First-principles data

Formula & Symmetry & Case & experimental value & Functional & Remark & Result \\
\hline
tetragonal Pt5AgSi & P4/mmm & neutral Va(Si), supercell of 28 atoms & - & HSE & - & average DOS within approximately ±0.4 eV of the Fermi level 0.562 states/eV per atom \\
elpasolite Cs2KCuF6 & - & O(F), on 1 of 24 sublattice sites & - & r2SCAN+D4 & - & net magnetic moment of the simulation cell (spin only) 9 μ_B; maximum site-projected spin moment 1.228 μ_B \\
AuCu6Sn5 & P-6m2 & neutral Sn vacancy (site 3 of 3), 36-atom cell, from the pure elements & - & r2SCAN+rVV10 & - & E_f 1.74 eV \\
MnGa12 & Im-3 & (001) surface, 3.7 Å film & - & GGA-PBEsol & - & surface formation energy 0.81 J/m^2 \\
cubic BaZrO3 & Pm-3m & - & band gap = 5.0 eV (perovskite, powder, optical spectroscopy) & vdW-DF3-opt1 & - & theoretical width of the largest electronic gap close to EF 3.179 eV; theoretical energy separation between the highest filled and lowest empty states 3.179 eV \\
tetragonal Cs2OsO2Cl4 & I4/mmm & (100) surface plane, thickness t = 10.8 Å & - & r²SCAN & - & conduction band minimum below the vacuum level 4.45 eV \\
Hf2Co3Al & P63/mmc & - & - & SevenNet-l3i5 (machine-learned potential) & - & C44 15.20 GPa; Poisson's ratio (Hill) 0.403; vL (polycrystal) 4.466 km s⁻¹; aggregate shear-wave velocity VS 1.803 km s⁻¹; Debye temperature from elastic wave velocities 250.9 K \\
tetragonal CuO & P4_2/mmc & S(O), on 1 of 16 sublattice sites & - & r2SCAN+D3(BJ) & doubtful: a missing or small moment may come from starting with too little spin, or none & substitution energy 1.55 eV \\
SrScAgTe3 & Cmcm & - & - & GGA-PBEsol & - & onset energy of strong light absorption (abs. coeff. 10/μm) 1.467 eV; reflectance at 589 nm 41.11 %; real refractive index (589 nm) 4.037; 589 nm extinction coefficient 1.431; real refractive index (193 nm) 1.407; 193 nm extinction coefficient 2.105 \\
monoclinic K2PbZrSe4 & P2/m & - & - & MGGAC & - & theoretical width of the largest electronic gap close to EF 0.697 eV; theoretical energy separation between the highest filled and lowest empty states 0.697 eV \\
RuCo2Al3 & P4/mmm & Mn substituting for Ru, 1 in 4 & - & r²SCAN & doubtful & average DOS within approximately ±0.4 eV of the Fermi level 0.327 states/eV per atom; near-EF spin polarization -9.85 %; net magnetic moment of the simulation cell (spin only) 3.371 μ_B; maximum site-projected spin moment 3.280 μ_B \\
cubic Hf3Si & Pm-3m & (111) surface plane, thickness t = 12.2 Å & - & r2SCAN+SOC & - & average DOS within approximately ±0.2 eV of the Fermi level 0.939 states/eV per atom \\
RbBi2 & Fd-3m & neutral Rb vacancy, 24-atom cell, Bi-rich & - & optB88-vdW & doubtful: it includes the strain energy of another functional's geometry & E_f 0.77 eV \\
Ta2NbN3 & P63/mmc & neutral O interstitial, 48-atom cell, from the pure elements & - & HSE & doubtful: it includes the strain energy of another functional's geometry & E_f 2.22 eV \\
monoclinic MgPd2Cu & C2/m & Zn(Cu), on 1 of 8 sublattice sites & - & WC & - & average DOS within approximately ±0.4 eV of the Fermi level 0.242 states/eV per atom \\
3R beta-CuCNS & - & Ru(Cu), on 1 of 8 sublattice sites & - & r²SCAN & - & substitution energy 2.25 eV \\